- Al2AsP [No. 115]: DFT (PBE) density ρ 2.996 g cm⁻³, average distance from each atom to its closest neighbor 2.418 Å, mean nearest-neighbour (NN) distance of phosphorus for a coordination number of 4 2.403 Å, mean nearest-neighbour (NN) distance of arsenic for a coordination number of 4 2.462 Å
- ZrTaNbN3 [No. 8]: DFT (PBE) density ρ 10.10 g cm⁻³, average distance from each atom to its closest neighbor 2.204 Å, cell parameter a 12.30 Å, unit-cell parameter b 3.043 Å, length of lattice vector c 7.673 Å, angle between the a and c axes of the conventional cell 111.1 deg
- SnSiS2Se2 [No. 1]: DFT (PBEsol) density ρ 3.859 g cm⁻³, average distance from each atom to its closest neighbor 2.232 Å, cell parameter a 6.201 Å, unit-cell parameter b 6.299 Å, length of lattice vector c 8.205 Å, mean nearest-neighbour (NN) distance of silicon for a coordination number of 4 2.206 Å
- MgZnSnGeO6 [R3]: DFT (PBEsol) density ρ 5.878 g cm⁻³, average distance from each atom to its closest neighbor 1.954 Å, cell parameter a 5.153 Å, length of lattice vector c 13.89 Å, mean nearest-neighbour (NN) distance of germanium for a coordination number of 6 1.932 Å, mean nearest-neighbour (NN) distance of tin for a coordination number of 6 2.073 Å
- NaLiTa2O6 [No. 146]: DFT (PBEsol) density ρ 7.148 g cm⁻³, average distance from each atom to its closest neighbor 1.992 Å, cell parameter a 5.345 Å, length of lattice vector c 13.74 Å, mean nearest-neighbour (NN) distance of lithium for a coordination number of 6 2.226 Å, mean nearest-neighbour (NN) distance of sodium for a coordination number of 6 2.429 Å
- Hf2SiGeO8 [P-4m2]: DFT (PBE) density ρ 3.310 g cm⁻³, average distance from each atom to its closest neighbor 1.731 Å, mean nearest-neighbour (NN) distance of silicon for a coordination number of 4 1.637 Å
- Ba2SnPbO6 [No. 225]: DFT (PBEsol) density ρ 7.734 g cm⁻³, average distance from each atom to its closest neighbor 2.253 Å, cell parameter a 8.426 Å, mean nearest-neighbour (NN) distance of tin for a coordination number of 6 2.060 Å, mean nearest-neighbour (NN) distance of lead for a coordination number of 6 2.154 Å
- Pb3ZrHf2O9 [No. 38]: DFT (r2SCAN) density ρ 9.363 g cm⁻³, average distance from each atom to its closest neighbor 2.101 Å, cell parameter a 4.118 Å, unit-cell parameter b 17.55 Å, length of lattice vector c 5.956 Å, mean nearest-neighbour (NN) distance of hafnium for a coordination number of 6 2.082 Å
- Sn2Ge2TeSe3 [No. 6]: rev-vdW-DF2 density ρ 5.851 g cm⁻³, average distance from each atom to its closest neighbor 2.710 Å, cell parameter a 4.486 Å, unit-cell parameter b 4.113 Å, length of lattice vector c 11.49 Å, angle between the a and c axes of the conventional cell 90.02 deg
- BaPb2Ti3O9 [No. 156]: DFT (PBE) density ρ 7.113 g cm⁻³, average distance from each atom to its closest neighbor 2.015 Å, cell parameter a 5.668 Å, length of lattice vector c 7.044 Å, mean nearest-neighbour (NN) distance of barium for a coordination number of 12 2.858 Å, mean nearest-neighbour (NN) distance of lead for a coordination number of 12 2.863 Å
- Si4Sn3Ge [Pm]: DFT (PBE) density ρ 4.272 g cm⁻³, average distance from each atom to its closest neighbor 2.476 Å, cell parameter a 7.287 Å, unit-cell parameter b 4.197 Å, length of lattice vector c 7.300 Å, angle between the a and c axes of the conventional cell 109.6 deg
- In2As3Sc3N8 [Pm]: DFT (r2SCAN) density ρ 4.798 g cm⁻³, average distance from each atom to its closest neighbor 1.974 Å, cell parameter a 6.629 Å, unit-cell parameter b 3.224 Å, length of lattice vector c 11.41 Å, angle between the a and c axes of the conventional cell 95.80 deg
- RbBS3 [No. 14]: DFT (r2SCAN) density ρ 2.677 g cm⁻³, average distance from each atom to its closest neighbor 2.213 Å, cell parameter a 7.123 Å, unit-cell parameter b 11.92 Å, length of lattice vector c 5.826 Å, angle between the a and c axes of the conventional cell 105.1 deg [experiment: a = 7.082, b = 11.863, c = 5.794 Å (X-ray diffraction, on the paper's own axes)]
- Y3InO6 [No. 7]: DFT (r2SCAN) density ρ 5.824 g cm⁻³, average distance from each atom to its closest neighbor 2.201 Å, cell parameter a 5.681 Å, unit-cell parameter b 5.831 Å, length of lattice vector c 9.983 Å, angle between the a and c axes of the conventional cell 124.6 deg
- LiBiI4 [No. 74]: DFT (r2SCAN) density ρ 5.109 g cm⁻³, average distance from each atom to its closest neighbor 3.045 Å, cell parameter a 8.630 Å, unit-cell parameter b 8.847 Å, length of lattice vector c 12.32 Å, mean nearest-neighbour (NN) distance of lithium for a coordination number of 6 3.033 Å
- Pb4HfZrTi2O12 [Imm2]: DFT (PBE) density ρ 8.154 g cm⁻³, average distance from each atom to its closest neighbor 2.041 Å, cell parameter a 8.038 Å, unit-cell parameter b 8.076 Å, length of lattice vector c 8.698 Å, mean nearest-neighbour (NN) distance of zirconium for a coordination number of 5 2.065 Å
- SrCaMo2O8 [I-4]: DFT (PBE) density ρ 4.346 g cm⁻³, average distance from each atom to its closest neighbor 1.911 Å, cell parameter a 5.371 Å, length of lattice vector c 11.86 Å, mean nearest-neighbour (NN) distance of molybdenum for a coordination number of 4 1.785 Å
- Al3GaO6 [Cm]: DFT (PBEsol) density ρ 4.195 g cm⁻³, average distance from each atom to its closest neighbor 1.801 Å, cell parameter a 11.96 Å, unit-cell parameter b 2.960 Å, length of lattice vector c 5.680 Å, angle between the a and c axes of the conventional cell 103.8 deg
- ZrTiO4 [I-4m2]: DFT (PBE) density ρ 4.289 g cm⁻³, average distance from each atom to its closest neighbor 1.997 Å, mean nearest-neighbour (NN) distance of titanium for a coordination number of 6 1.991 Å, mean nearest-neighbour (NN) distance of zirconium for a coordination number of 6 2.090 Å [experiment: ZrTiO4 (orthorhombic, Pbcn): density 5.06 g/cm³]
- Sn4GeC3 [P-43m]: DFT (PBEsol) density ρ 6.475 g cm⁻³, average distance from each atom to its closest neighbor 2.275 Å, cell parameter a 5.309 Å, mean nearest-neighbour (NN) distance of germanium for a coordination number of 4 2.475 Å, mean nearest-neighbour (NN) distance of carbon for a coordination number of 4 2.246 Å
- In2VPO8 [No. 38]: DFT (PBEsol) density ρ 4.725 g cm⁻³, average distance from each atom to its closest neighbor 1.705 Å, cell parameter a 6.739 Å, unit-cell parameter b 5.541 Å, length of lattice vector c 8.275 Å, mean nearest-neighbour (NN) distance of vanadium for a coordination number of 4 1.709 Å
- Hg4Zn4Se3STe4 [No. 6]: DFT (PBE) density ρ 6.480 g cm⁻³, average distance from each atom to its closest neighbor 2.612 Å, cell parameter a 7.527 Å, unit-cell parameter b 4.353 Å, length of lattice vector c 14.64 Å, angle between the a and c axes of the conventional cell 99.94 deg
- Mn3FePt5Ni7 [No. 3]: DFT (PBEsol) density ρ 13.45 g cm⁻³, average distance from each atom to its closest neighbor 2.533 Å, cell parameter a 5.180 Å, unit-cell parameter b 7.380 Å, length of lattice vector c 5.190 Å, angle between the a and c axes of the conventional cell 91.03 deg
- SnC2Si9 [No. 8]: DFT (r2SCAN) density ρ 3.257 g cm⁻³, average distance from each atom to its closest neighbor 2.102 Å, cell parameter a 15.83 Å, unit-cell parameter b 3.411 Å, length of lattice vector c 7.977 Å, angle between the a and c axes of the conventional cell 110.6 deg
- AuAsO3 [No. 15]: DFT (PBE) density ρ 4.925 g cm⁻³, average distance from each atom to its closest neighbor 1.768 Å, cell parameter a 12.59 Å, unit-cell parameter b 14.20 Å, length of lattice vector c 4.863 Å, angle between the a and c axes of the conventional cell 97.14 deg
- SiGe2N4 [Fd-3m]: DFT (PBE) density ρ 5.652 g cm⁻³, average distance from each atom to its closest neighbor 1.867 Å, cell parameter a 8.139 Å, mean nearest-neighbour (NN) distance of germanium for a coordination number of 4 2.007 Å, mean nearest-neighbour (NN) distance of silicon for a coordination number of 4 1.811 Å
- ilmenite-type MgGeO3: DFT (r2SCAN) density ρ 4.967 g cm⁻³, average distance from each atom to its closest neighbor 1.897 Å, cell parameter a 4.945 Å, length of lattice vector c 13.73 Å, mean nearest-neighbour (NN) distance of germanium for a coordination number of 6 1.909 Å [experiment: density 4.97 g/cm³ (ilmenite), a = 4.936, c = 13.76 Å (ilmenite, high-pressure form)]
- Al3GaP2As2 [R3m]: DFT (PBE) density ρ 3.391 g cm⁻³, average distance from each atom to its closest neighbor 2.409 Å, cell parameter a 3.977 Å, length of lattice vector c 38.87 Å, mean nearest-neighbour (NN) distance of aluminum for a coordination number of 4 2.433 Å, mean nearest-neighbour (NN) distance of gallium for a coordination number of 4 2.436 Å
- Sn3Hf3S6Te4Se2 [No. 143]: PBE+D3(BJ) density ρ 6.339 g cm⁻³, average distance from each atom to its closest neighbor 2.659 Å, cell parameter a 6.546 Å, length of lattice vector c 12.37 Å, mean nearest-neighbour (NN) distance of selenium for a coordination number of 3 2.687 Å, mean nearest-neighbour (NN) distance of tellurium for a coordination number of 3 2.889 Å
- Ta4Co8Al3Ag [No. 139]: DFT (PBE) density ρ 10.77 g cm⁻³, average distance from each atom to its closest neighbor 2.517 Å, cell parameter a 8.347 Å, length of lattice vector c 6.126 Å, mean nearest-neighbour (NN) distance of silver for a coordination number of 12 2.767 Å, mean nearest-neighbour (NN) distance of aluminum for a coordination number of 12 2.692 Å
- ZrSnGeSi3N8 [No. 160]: DFT (PBEsol) density ρ 5.528 g cm⁻³, average distance from each atom to its closest neighbor 1.910 Å, cell parameter a 5.826 Å, length of lattice vector c 14.68 Å, mean nearest-neighbour (NN) distance of tin for a coordination number of 4 2.034 Å, mean nearest-neighbour (NN) distance of zirconium for a coordination number of 4 2.118 Å
- MgCd2Pr [No. 225]: DFT (PBE) density ρ 6.435 g cm⁻³, average distance from each atom to its closest neighbor 3.197 Å, cell parameter a 7.384 Å, mean nearest-neighbour (NN) distance of magnesium for a coordination number of 8 3.197 Å, mean nearest-neighbour (NN) distance of cadmium for a coordination number of 8 3.197 Å